DFT results

MACE-MPA-0 (machine-learned potential) gives Ru5Ta3W2 (space group P2/m) (+2% biaxial strain in the (001) plane) an average volume per atom of 16.0 A^3/atom.
DFT-PBEsol predicts that O6SbSr2V (space group P4/mmm) has an average volume per atom of 12.6 A^3/atom.
PET-OMat-S (machine-learned potential) predicts that Pb4SeS3 (space group Pm-3m) (+2.4% biaxial strain in the (001) plane) has an average volume per atom of 29.0 A^3/atom.
DFT-r2SCAN predicts that ZrTi4Nb3N8 (space group R3m) has an average volume per atom of 10.3 A^3/atom.
vdW-DF gives pyrite-type OsS2 (space group Pa-3) an average volume per atom of 16.0 A^3/atom. As measured, it has a volume of 14.79 Å³/atom (diffraction).
DFT (LDA) gives CPbSi3 (space group C2/m) an average volume per atom of 17.4 A^3/atom.
DFT-PBE gives HfMoN2 (space group P-3m1) (-1.5% biaxial strain in the (0001) plane) an average volume per atom of 10.8 A^3/atom.
DFT-PBEsol predicts that Bi3SbZn4 (space group P-6m2) has an average volume per atom of 23.4 A^3/atom.
DFT-PBE predicts that Cd3HgMg2Te6 (space group Cm) (+1% biaxial strain in the (100) plane) has an average volume per atom of 36.0 A^3/atom.
CHGNet 0.3.0 (machine-learned potential) gives MoN3Ti2 (space group Immm) (at 12 GPa) an average volume per atom of 9.4 A^3/atom.
DFT-PBEsol gives ordered Si0.5Ge0.125Sn0.375 (space group Cm) an average volume per atom of 25.3 A^3/atom.
SevenNet-0 (machine-learned potential) gives MnO (space group I-4m2) (+1.5% biaxial strain in the (001) plane) (remark: doubtful: it relaxed to a cell whose proportions differ from the given one's by over 8%) an average volume per atom of 14.3 A^3/atom. In the lab, unstrained MnO (Fm-3m) shows a volume of 10.97 Å³/atom (diffraction).